DFT results

As measured, Rb2SnCl6 (Fm-3m) has a formation enthalpy of -1529 kJ/mol (powder, 298 K, solution calorimetry). PBEsol+D3(BJ) gives vacancy-ordered double perovskite Rb2SnCl6 (space group Fm-3m) a heat of formation of -1.70 eV atom⁻¹. AM05 gives CuNiCl4 (space group Cmmm) (remark: doubtful: it relaxed to a cell whose proportions differ from the given one's by over 8%) a calculated Eg of 0.00 eV.